First-principles data

Formula & Space group & System & Method & Remark & Result & experiment \\
\hline
Sr$_3$NF$_3$ & Pm-3m & - & DFT (LDA) & without LO-TO splitting & highest Γ-point phonon frequency 284 cm^-1 & - \\
AgZn$_2$InSe$_4$ & I-42m & - & PET-MAD-S 1.6 (machine-learned potential) & - & average volume per atom 25.2 Å³ per atom & - \\
As$_3$PO$_4$F$_4$ & P1 & - & rVV10 & - & average volume per atom 16.3 Å³ per atom & - \\
WMo$_2$ & Fmmm & on the lattice of NbMo2 & vdW-DF2 & - & calculated band gap 0.00 eV & - \\
Ca$_2$Bi$_2$O$_7$ & P-1 & - & DFT-PBEsol & - & frequency of the lowest Γ-point optical mode (negative values denote imaginary frequencies) 36.81 cm^-1 & - \\
Hf3Al5B & R32 & - & RPA@r2SCAN & doubtful: the cell and its end members may not have kept one structure & HfB$_2$–HfAl$_2$ mixing energy (P6/mmm endmembers as reference) 261.4 meV atom⁻¹ & - \\
elemental nitrogen & P4$_2$/mnm & at 1 GPa & PBEsol+D3(BJ) & without LO-TO splitting & highest Γ-point phonon frequency 2442 cm^-1 & N2 (Pa-3) at ambient pressure: highest zone-centre phonon 2328 cm⁻¹ (Raman) \\
AgB & I4/mmm & - & DFT-HSE06 & - & frequency of the lowest Γ-point optical mode (negative values denote imaginary frequencies) 99.24 cm^-1 & - \\